Calculated properties

[TASK] ScBaTe2F in P4/mmm, no. 123: electron band mass = 0.35 m_e
[r2SCAN] Ag2CdCl4 in C2/m, on the lattice of K2CdCl4: electron band mass = 0.37 m_e
[r2SCAN] Pb2BaTe3 in P-3m1, no. 164: electron band mass = 0.21 m_e
[HSE06] CdMg3NaP3 in Pmm2, no. 25: electron band mass = 0.38 m_e
[r2SCAN] TaBi2PO8 in P2/c, no. 13: electron band mass = 0.81 m_e
[HSE06] Na3Ba3As2Bi in P-62m, no. 189, at 3 GPa: electron band mass = 0.26 m_e
[HSE06] ordered Cs2KSb0.5P0.5 in P-6m2, no. 187: electron band mass = 0.20 m_e
[r2SCAN] CuAu-ordered CuInS2 in P-4m2: electron band mass = 0.08 m_e [measured: CuInS2 (I-42d): electron mass = 0.16 m_e]
[r2SCAN] Ga2Se2Te in I41md, +1.5% biaxial strain in the (001) plane: electron band mass = 0.43 m_e
[TASK] AlRbP in C2/m, no. 12: electron band mass = 0.61 m_e
[TASK] 1T-Gd2CCl2: electron band mass = 0.41 m_e
[LDA] YBaLiICl5 in P1, no. 1: electron band mass = 1.84 m_e
[r2SCAN] SnCs2ClBr5 in I4mm, no. 107: electron band mass = 0.44 m_e
[optB88-vdW] C30H36Br2N2O4 in P-1, no. 2 (remark: doubtful): electron band mass = 5.45 m_e
[HSE06] GaAl2P3 in Cc (remark: doubtful): electron band mass = 0.32 m_e
[PBEsol] ordered Ga0.2Al0.8As0.8Sb0.2 in Imm2, no. 44, -1.5% biaxial strain in the (001) plane (remark: doubtful): electron band mass = 0.14 m_e
[r2SCAN] YLaCs2O4 in P2/m, no. 10: electron band mass = 0.51 m_e
[rVV10] C16H4F6P2Se2 in P-1, at 3 GPa: electron band mass = 2.89 m_e
[PBEsol+D3] davemaoite (CaSiO3) in Pm-3m, no. 221: electron band mass = 0.50 m_e
[r2SCAN] Ga6PAs5 in C2, no. 5: electron band mass = 0.06 m_e
[r2SCAN] ordered Ta1.5Nb0.5O5 in Cm, no. 8, at 8 GPa (remark: doubtful: the cell's symmetry or starting geometry may have kept it from a lower structure): electron band mass = 1.26 m_e
[HLE16] Lu5N3O3 in Pmm2: electron band mass = 1.06 m_e
[r2SCAN] PtCaO3 in Cmcm, no. 63, +0.75% shear strain between [100] and [010] (remark: doubtful: the differences between the cells may be largely numerical noise or rounding): electron band mass = 1.08 m_e
[PBEsol] ZrLi2Rb2Se4 in C222, no. 21: electron band mass = 1.06 m_e